Calculated properties

Calculations on the (110) face of NbRu5Si4 (P4/mmm) (8.2 Å slab) with optB88-vdW yield a calculated band gap of 0.00 eV.
Calculations on CuAgIn2Sb2S8 (Imm2) with HSE06 hybrid DFT yield a calculated band gap of 0.00 eV.
Calculations on a (11-20) thin film of AgHfZn (~9 Å thick, outermost Ag replaced by Au) with BEEF-vdW yield a calculated band gap of 0.00 eV.
When bulk InLiSe2 (orthorhombic, Pna21) is measured, the band gap is 2.86 eV (direct). With r2SCAN meta-GGA, we obtain for the (10-10) face of InLiSe2 (R-3m) (5.6 Å slab) a calculated band gap of 0.91 eV.
With HSE06 hybrid DFT, we obtain for the (11-20) face of BrF6Rb (R-3m) (11.7 Å slab) a calculated band gap of 5.22 eV.
Calculations on the (010) face of Ca2Cu2Si (C2/c) (11.0 Å slab) with HISS yield a calculated band gap of 0.00 eV.
Calculations on GeNi2RhSc3Si2 (Pm) with LAK yield a calculated band gap of 0.00 eV.
With HSE06 hybrid DFT, we obtain for MgIn2 (Cm) a calculated band gap of 0.00 eV.
Calculations on the (010) face of Hf3InTi (Cmcm) (11.3 Å slab) with DFT (PBEsol) yield a calculated band gap of 0.00 eV.
Calculations on Al2O7Si2 (P21/c) with HSE06 hybrid DFT yield a calculated band gap of 7.08 eV.
In experiments on bulk SiP (Cmc21), the band gap is 1.71 eV. Calculations on a sheet of SiP (R3m) (4 layers) with r2SCAN meta-GGA yield a calculated band gap of 0.89 eV.
Calculations on IrPTe (Pca21) with HSE06 hybrid DFT yield a calculated band gap of 1.39 eV.